DFT results

CHGNet 0.3.0 (machine-learned potential) gives TaMgO3 (space group Pm-3m, cubic) a longitudinal speed of sound in a polycrystal of 6.166 km/s, a transverse speed of sound in a polycrystal of 2.715 km/s and an elastic Debye temperature of 389.3 K.

GGA-PBEsol gives a two-dimensional crystal of SnS2 (tin(IV) sulfide) (uniaxial strain εxx = +1.6%, x ∥ shortest lattice vector) an energy relative to the unstrained cell of 1.862 meV/atom and a uniaxial stress, positive in tension of 1.065 N/m.

PBE+U predicts that Mn2Cs2Sb2O7 (space group Imm2, orthorhombic) has a net moment of 0.61 μB per atom.

r²SCAN gives Ir2YSi2 (space group I4/mmm, tetragonal) (external pressure of 3 GPa) (remark: without LO-TO splitting) a top optical phonon of 502 cm⁻¹.

r²SCAN predicts that Ti2HfBa3O9 (space group P-3m1, trigonal) has a volume of 13.3 Å³ per atom.

GGA-PBEsol predicts that Cd5S2Se2Te (space group R-3m) has a density of states within about 0.2 eV of the Fermi level of 0.160 states/eV per atom.

revPBE predicts that Pt (platinum) has an elastic constant C44 of 67.73 GPa, a Poisson's ratio (Hill average) of 0.390, a longitudinal speed of sound in a polycrystal of 3.869 km/s, a transverse speed of sound in a polycrystal of 1.645 km/s and an elastic Debye temperature of 220.6 K. When Pt (Fm-3m) is measured, the C44 is 76.5 GPa (single crystal, 300 K), the Poisson's ratio is 0.39, the longitudinal speed of sound is 3.96 km/s (polycrystal, 293 K), the transverse speed of sound is 1730 m/s (293 K) and the Debye temperature is 225 K (average value).

GGA-PBEsol predicts that VTiO4 (space group P-421m, tetragonal) (uniaxially strained by -1.5% along [110]) has a density of states within about 0.4 eV of the Fermi level of 0.384 states/eV per atom, a spin polarisation near the Fermi level of 82.49 %, a largest spin moment on one atom of 0.787 μB, an energy relative to the unstrained cell of 2.636 meV/atom and a uniaxial stress, positive in tension of -5.759 GPa.

GGA-PBEsol predicts that Pb2TiHfO6 (space group Amm2) has a mean distance to the nearest neighbour of 2.041 Å, a lattice constant a of 4.029 Å and a lattice constant b of 8.003 Å.

r²SCAN predicts that RuBiO3 (space group Pm-3m) has a density of states within about 0.2 eV of the Fermi level of 0.578 states/eV per atom, a spin polarisation near the Fermi level of -74.58 % and a largest spin moment on one atom of 0.674 μB.

GGA-PBEsol predicts that Cs4RhAgC4 (space group P-3m1) (remark: doubtful) has a hole mass (harmonic mean over directions) of 1.288 m_e.

PET-OMat-S (machine-learned potential) gives CdGeNSb (space group P3m1) a bulk modulus of 54 GPa.

GGA-PBEsol gives rock-salt lanthanum monosulphide (space group Fm-3m, cubic) (external pressure of 4.5 GPa) a volume of 23.4 Å³ per atom. In the lab, LaS (Fm-3m) at ambient pressure shows a volume of 25.08 Å³/atom (diffraction).

GGA-PBE gives Al3PAs2 (space group P3m1, trigonal) ((11-20) in-plane biaxial strain of +1%) a hole mass (harmonic mean over directions) of 0.282 m_e, an energy relative to the unstrained cell of 2.087 meV/atom and a mean in-plane stress, positive in tension of 1.500 GPa.

GGA-PBEsol predicts that CdAgMg2 (space group Fm-3m, cubic) (external pressure of 2 GPa) (remark: without LO-TO splitting) has a top optical phonon of 238 cm⁻¹.

r²SCAN predicts that CuCd2MgO4 (space group P3m1, trigonal) (remark: doubtful: it includes the strain energy of another functional's geometry) has an energy of formation of -1.35 eV per atom.